Simulation summary

Q: What does HSE give for monoclinic BaS₃O₉ (P2/c, #13)?
A: The atomic volume is 20.0 Å3/atom.

As measured, SrO2 (I4/mmm) has a volume of 13.76 Å³/atom (diffraction).
Task: estimate the r²SCAN result for SrO2 (P1).
Answer: atomic volume 15.1 Å3/atom

Task: estimate the r²SCAN+rVV10 result for orthorhombic TiGaBiS₅ (Pnma, #62).
Answer: atomic volume 22.7 Å3/atom

Task: estimate the r²SCAN result for trigonal InGe (P3̄m1, #164).
Answer: atomic volume 27.1 Å3/atom